First-principles data

CdZnSeTe in R3m, (11-20) surface plane, 8.6 Å thick layer; r2SCAN; electron affinity: 3.8 eV
magnesium zinc oxide (MgZnO₂) in P3m1, (11-20) surface plane, 6.6 Å thick layer; PBEsol+D3 (remark: doubtful: it includes the strain energy of another functional's geometry); surface energy: 1.6 J/m²
WSSe in R3m, freestanding sheet, 5 ML; PBE+D3(BJ); cleavage energy: 0.7 J/m²
Ta₃Nb₃As₂P₄ in Cm; PBEsol; mean distance from Nb to its 6 nearest neighbours: 2.547 Å; mean distance from Ta to its 6 nearest neighbours: 2.550 Å
cubic calcium difluoride, neutral vacancy on the Ca sublattice (V_Ca), 24 atoms/cell; revPBE; net spin moment of the cell: 2 μB; largest spin moment on one atom: 0.186 μB
Ti3Ta2NbC6 in P2/m; PET-OMAD-S (machine-learned potential); shear modulus (Hill average): 161.5 GPa; Young's modulus (Hill average): 401.4 GPa; highest zone-centre vibration of the computed cell: 719.5 cm⁻¹; energy of mixing from TiTaC2 and TiNbC2 in the P2/m structure: -1.833 meV/atom; Poisson's ratio (Hill average): 0.243; longitudinal speed of sound in a polycrystal: 7.315 km/s
magnesium aluminum boride (Mg₂AlB₆) in P6/mmm, neutral N at an interstitial site (Nᵢ), supercell size: 36 atoms, reference: pure elements; PET-MAD-S 1.6 (machine-learned potential); formation energy: 1.5 eV
titanium molybdenum nitride (TiMoN₂) in P-6, In substitutional on Mo (In_Mo) (site 1 of 3), 1 out of 9; r2SCAN; lattice constant a: 5.102 Å; lattice constant c: 5.711 Å; mean distance from the doped site to its 6 nearest neighbours: 2.231 Å; change in volume per atom: 1.837 %
MoSSe in P-3m1, under -3% of biaxial strain in the (0001) plane (on the ordered crystal's own axes); GFN1-xTB (tight binding); theoretical widest gap near the Fermi level: 1.029 eV; theoretical gap between filled and empty levels: 1.029 eV; vs experiment: MoSSe (P3m1): optical gap 1.78 eV (film, 1 layer, 0 K, photoluminescence of the neutral exciton)
NbWSi4 in C2/m, (100) surface, 8.0 Å film; rev-vdW-DF2; density of states within about 0.2 eV of the Fermi level: 0.612 states/eV per atom
strontium calcium fluoride (SrCaF₄) in P4/mmm; PET-MAD-S 1.6 (machine-learned potential); volume: 15 Å³ per atom
germanium carbide (GeC), freestanding sheet; LDA; theoretical widest gap near the Fermi level: 2.064 eV; theoretical gap between filled and empty levels: 2.064 eV
Bi₂O₂BrCl in Imma; SevenNet-l3i5+D3(BJ) (machine-learned potential); volume: 20 Å³ per atom
magnesium ruthenium nitride (MgRuN₂) in R3m, neutral H at an interstitial site (Hᵢ), supercell size: 28 atoms, reference: pure elements; LDA (remark: doubtful: it includes the strain energy of another functional's geometry); formation energy: -0.9 eV
In₄AlP₃As₂ in R3m; PET-OMat-S (machine-learned potential) (remark: without LO-TO splitting); highest zone-center phonon: 359 cm⁻¹
TiMo intermetallic in Cmmm; LDA; lattice constant a: 3.104 Å; lattice constant b: 4.602 Å; lattice constant c: 4.203 Å
Si2Ge4As3P3, sheet; PET-OMAD-S (machine-learned potential); formation energy: 0.0 eV per atom
tungsten molybdenum telluride (WMoTe₄) in Cm, freestanding sheet, 2 ML; PBE+D3(BJ) (remark: doubtful); ionization energy: 4.7 eV
cotunnite (plumbous chloride), (010) surface plane, 4.5 Å thick layer; LDA (remark: doubtful: it includes the strain energy of another functional's geometry); surface energy: 0.3 J/m²
yttrium indium nitride (Y₃InN₄) in Pm-3m; PET-OMat-S (machine-learned potential); volume: 14 Å³ per atom
CdIn2SnO6 in P-3m1, Hg substituting for In, 12.5% Hg; r2SCAN+D3(BJ) (remark: doubtful); net spin moment of the cell: 1 μB; largest spin moment on one atom: 0.147 μB
BiPO4 in Cmcm, (001) surface, 14.4 Å film; HSE06@PBE; electron affinity: 3.0 eV
Hf₂Sn₂S₇Te in Cm, Sc substitutional on Hf (Sc_Hf), 1 out of 4; PET-MAD-S 1.6 (machine-learned potential); substitution energy: 0.3 eV
Mo₂SSe₃ in P3m1, Sb substitutional on Mo (Sb_Mo) (next to 6 Se), 1 out of 8; SevenNet-l3i5+D3(BJ) (machine-learned potential); substitution energy: 3.4 eV